First-principles data

| Compound | Symmetry | System | Functional | Remark | Result | experiment |
|---|---|---|---|---|---|---|
| rock salt indium mononitride | Fm-3m | - | DFT-PBE | doubtful: the gap is so narrow that the bands may be crossed or inverted | calculated min. direct gap 0.909 eV | InN (wurtzite, P63mc): band gap = 0.69 eV (298 K) |
| ilmenite-type MgSnO3 | R-3 | neutral Mg vacancy, 40-atom cell | DFT-PBEsol | - | average outward movement of the atoms coordinating the defect site 0.134 angstrom; max. displacement of host atoms 0.200 angstrom | - |
| rock-salt ZrN | Fm-3m | (110) surface, 11.3 Å film | PET-OMat-S (machine-learned potential) | - | specific surface energy 2.27 J m⁻² | - |
| In3NP2 | P3m1 | silicon-on-nitrogen substitution (Si_N), sublattice concentration 1/4 | r2SCAN+D3(BJ)-ATM | - | substitutional energy 0.43 eV | - |
| Pt3Hg (111) | Pm-3m | 9.2 Å thick layer | optB88-vdW | - | N(E) within ~0.2 eV of EF 1.073 states/eV per atom | - |
| anti-rutile dititanium nitride (001) | - | 4.5 Å thick layer | DFT-PBEsol | - | N(E) within ~0.2 eV of EF 1.093 states/eV per atom | - |
| rock salt magnesium monosulfide | Fm-3m | neutral vacant sulfur site (Va_S), Mg-rich limit, 32-atom supercell | DFT-PBEsol | - | formation energy 1.26 eV | - |
| rutile TiO2 | P42/mnm | (001) surface, 7.4 Å film | revPBE | - | ionization energy 5.52 eV | ionisation energy = 7.36 eV (single crystal, (001) face, photoelectron spectroscopy) |
| CoNi2Si6 (100) | I4/mmm | 7.6 Å thick layer | MACE-MPA-0 (machine-learned potential) | - | specific surface energy 1.34 J m⁻² | - |
| HfZr3C3N | Amm2 | - | optB88-vdW | - | calculated VBM–CBM gap 0.00 eV | - |
| Zr2NbMoC4 (010) | C2/m | 6.4 Å thick layer | DFT-PBE | - | mean nearest-neighbor separation 2.104 angstrom; film thickness measured between the outermost atomic centers 4.771 angstrom; shortest interatomic distance 2.010 angstrom | - |
| In2PSb | R3m | - | DFT-PBE | without LO-TO splitting | highest Γ-point phonon frequency 282 cm-1 | - |
| L12 scandium trialuminide (111) | Pm-3m | 14.1 Å thick layer | DFT-PBEsol | - | N(E) within ~0.2 eV of EF 0.415 states/eV per atom | - |
| Hf2Nb2CN3 | Pm | -0.75% (001) biaxial strain ({0001} of the parent hexagonal lattice) | DFT-PBEsol | - | N(E) within ~0.4 eV of EF 0.306 states/eV per atom | - |
| VHfS4 | P2/m | sheet, 1 layer | DFT (LDA) | - | net magnetization 0.06 μB/atom | - |
| WRuO4 | Cmmm | - | PET-OMAD-S (machine-learned potential) | without LO-TO splitting | highest Γ-point phonon frequency 754 cm-1 | - |
| Si4CGe3 | Amm2 | - | DFT-PBEsol | - | N(E) within ~0.4 eV of EF 0.147 states/eV per atom | - |
| Ni3Al5 | C2/m | Cd substituting for Al (next to 7 Al and 5 Ni), 1 in 20 | DFT-r2SCAN | - | N(E) within ~0.4 eV of EF 0.380 states/eV per atom | - |
| In3Al2P3As2 | R3m | - | PET-MAD-S 1.6 (machine-learned potential) | without LO-TO splitting | highest Γ-point phonon frequency 439 cm-1 | - |
| Hf3ZrN2 | Amm2 | - | WC | - | calculated VBM–CBM gap 0.00 eV | - |
| Si3Ge2Sn | P3m1 | phosphorus-on-germanium substitution (P_Ge) (site 4 of 4), sublattice concentration 1/12 | DFT-PBE | - | calculated electronic gap between occupied and empty levels 0.000 eV | - |
| post-perovskite calcium iridate | - | tantalum-on-iridium substitution (Ta_Ir), sublattice concentration 1/6 | DFT-r2SCAN | doubtful | total spin magnetic moment of the cell 3.796 Bohr magnetons | - |
| IrRu2NiGe2 (001) | P-4m2 | 6.2 Å thick layer | DFT-PBE | - | calculated VBM–CBM gap 0.00 eV | - |
| AuZnGa | P31m | indium-on-gold substitution (In_Au) (next to 6 Ga and 3 Zn), sublattice concentration 1/9 | rVV10 | doubtful: it includes the strain energy of another functional's geometry | substitutional energy 1.12 eV | - |
| SnSiS2Te2 | Pm | sheet, N = 2 layers | r2SCAN+rVV10 | - | N(E) within ~0.2 eV of EF 0.309 states/eV per atom | - |
| fluorite-type platinum dialuminide | - | neutral interstitial platinum (Pt_i), supercell of 48 atoms | DFT-PBEsol | - | max. displacement of host atoms 0.092 angstrom | - |
| SnPBr | Cm | - | DFT-PBEsol | - | E_f -0.20 eV per atom | - |
| MoO2Br2 (molybdenum dioxydibromide) | Cc | - | rev-vdW-DF2 | - | average layer spacing d_avg 7.534 angstrom | - |
| Ti2TaCo9 | P4/mmm | - | DFT-PBEsol | - | length of lattice vector a 3.559 angstrom; length of lattice vector c 10.64 angstrom | - |
| MoSi2-type Hf2Cu | I4/mmm | - | DFT (LDA) | - | length of lattice vector a 3.109 angstrom; length of lattice vector c 10.85 angstrom | a = 3.17, c = 11.133 Å (X-ray powder diffraction) |
| PbCdS2 (10-10) | R-3m | 5.8 Å thick layer | PBE0@PBE | - | E_vac − E_CBM 3.32 eV | - |
| TaSnS2Se2 | Pm | sheet, N = 2 layers | r2SCAN+SOC | - | N(E) within ~0.2 eV of EF 0.391 states/eV per atom | - |